First-principles data

HSE06@PBE run on CdO3Sn (Pnma) finished: calculated band gap = 2.15 eV [experimental value: band gap = 3.0 eV (powder)]
r2SCAN+rVV10 run on 1T-HfS2 (P-3m1), free-standing 2D crystal, 1-layer slab finished: calculated band gap = 1.55 eV [experimental value: bulk HfS2 (P-3m1): band gap = 1.9 eV]
HSE06 run on Ru2SSb2Te (P2_1), (001) slab, 12.0 Å thick layer finished: calculated band gap = 0.15 eV
HSE06 run on CrN5Ti3Zr (I4mm) finished: calculated band gap = 0.00 eV
LDA run on 3R-MoSe2 (R3m), sheet, 5 layers finished: calculated band gap = 0.73 eV [experimental value: MoSe2 (R3m): optical gap = 1.54 eV (nanostructure, 1 layer, photoluminescence)]
vdW-DF2 run on rock-salt CdS (Fm-3m), (001) surface, 5.4 Å film finished: calculated band gap = 0.59 eV [experimental value: bulk CdS (hexagonal, P63mc): band gap = 2.53 eV]
HSE06 run on α-GeS finished: calculated band gap = 1.64 eV [experimental value: band gap = 1.65 eV (orthorhombic, direct)]
PBE+D3 run on AgAu6 (C2/m) finished: calculated band gap = 0.00 eV
HSEsol run on BiCl4Tl (Cmmm) finished: calculated band gap = 2.22 eV
HSE06 run on As2In3P (Imm2), (010) slab, 12.7 Å thick layer finished: calculated band gap = 1.59 eV [experimental value: bulk As2In3P (alloy, F-43m): band gap = 0.7 eV (0 K, transmission edge and photoluminescence)]
PBEsol run on Br2PRbTi (P-6m2) finished: calculated band gap = 0.00 eV
HSE06@PBE run on HfO2 (P4_2/nmc) finished: calculated band gap = 6.36 eV [experimental value: HfO2 (P21/c): band gap = 5.9 eV]